DFT results

compound & symmetry & case & method & result & observed \\
\hline
Cu$_{2}$P$_{2}$SeS & P2$_{1}$ & - & r2SCAN meta-GGA & computed band gap E$_{g}$ 0.76 eV & - \\
YHO & Pnma & - & HSE06 hybrid DFT & computed direct gap E$_{g}$^dir 4.74 eV & - \\
RhAlMgO$_{4}$ & Imma & temperature: 300 & Boltzmann equation in PET-MAD, on a structure that the potential relaxed and DFT didn't & average lattice thermal conductivity at room temperature from the Boltzmann transport equation with a machine-learned potential 36.59 W/m-K; BTE-calculated κ$_{latt}$ in the direction of easiest heat flow at room temperature (ML interatomic potential) 39.04 W/m-K; lattice thermal conductivity along the least conductive direction at room temperature (BTE, machine-learned potential) 32.4 W/m-K; κ$_{L}$ anisotropy (max/min) at room temperature from the phonon BTE with an ML potential 1.21; directionally averaged lattice thermal conductivity κ$_{L}$ of the isotopically pure crystal at room temperature from the phonon BTE with an ML potential 36.97 W/m-K; mean frequency-normalised phonon linewidth at room temperature from MLIP-based Boltzmann transport 0.6 % & - \\
Ru$_{2}$WVTa$_{4}$ & I4/mmm & - & r2SCAN+rVV10 & magnetic moment per atom 0.04 Bohr magnetons per atom & - \\
barium bromate & Cm & - & optB86b-vdW & V/N 19.0 A^3/atom & Ba(BrO3)2 (C2/c): volume 17.99 Å³/atom (diffraction) \\
TaCaRbO$_{4}$ & R$\bar{3}$ & - & r2SCAN meta-GGA & V/N 20.2 A^3/atom & - \\
ZrCs$_{2}$I$_{2}$Cl$_{4}$ & I4/mmm & - & r2SCAN+rVV10 & V/N 35.2 A^3/atom & - \\
AlCuI$_{4}$ & I$\bar{4}$ & temperature: 300, bands: hse06, carriers: holes, doping: 19 & phonons at Γ and the response to a field (r2SCAN+rVV10) & static dielectric constant used in AMSET 5.4; effective polar-optical-phonon (POP) energy 22 meV & - \\